Calculated properties

Compound; Space group; Case; Theory; Remark; V/N [Å³/atom]; measured
lutetium bromide; P6_3/m; -; HSE06+D3; -; 35.6; -
gold(III) chloride; P2_1/c; under uniaxial strain of -0.5% in the [100] direction; rev-vdW-DF2; -; 26.3; unstrained AuCl3 (P21/c): volume = 26.81 Å³/atom (diffraction)
Cu4In2Sn; R-3m; at a pressure of 3 GPa; DFT (r2SCAN); -; 16.8; -
Sr2Y2O5; P4/mmm; -; SevenNet-l3i5+D3(BJ) (machine-learned potential); -; 17.0; -
Nb8CuNi3Al12; R-3m; -; DFT (r2SCAN); -; 14.9; -
CrTa4ZrB6; P2/m; -; r²SCAN+rVV10; -; 11.8; -
Rh3NiAl6; Amm2; at 4 GPa; r²SCAN+rVV10; -; 13.1; -
TiGeSi2O8; Pm; -; DFT (r2SCAN); -; 8.8; -
Au3VO4; I-42m; -; MACE-MPA-0 (machine-learned potential); -; 16.1; -
TiRhCu4; F-43m; -; r²SCAN-L; -; 12.7; -
Ba2SrY3Ag3Sn3; Imm2; -1% isotropic strain within the (100) plane; DFT-PBEsol; -; 27.9; -
Ta2MoSi2; P4/mbm; -; r²SCAN+SOC; -; 15.2; -
Zr3CrSe6; R-3; -; DFT-PBEsol; -; 21.1; -
VCrGaC; P6_3mc; -; DFT-PBEsol; -; 11.2; -
Ti3Pd2PtIn3; P-62m; under uniaxial strain of +3.6% in the [0001] direction; hybrid DFT (HSE06); doubtful; 17.9; -
ordered Ba0.5Sr0.5Cl2; P4/mmm; -; r²SCANh; -; 30.6; -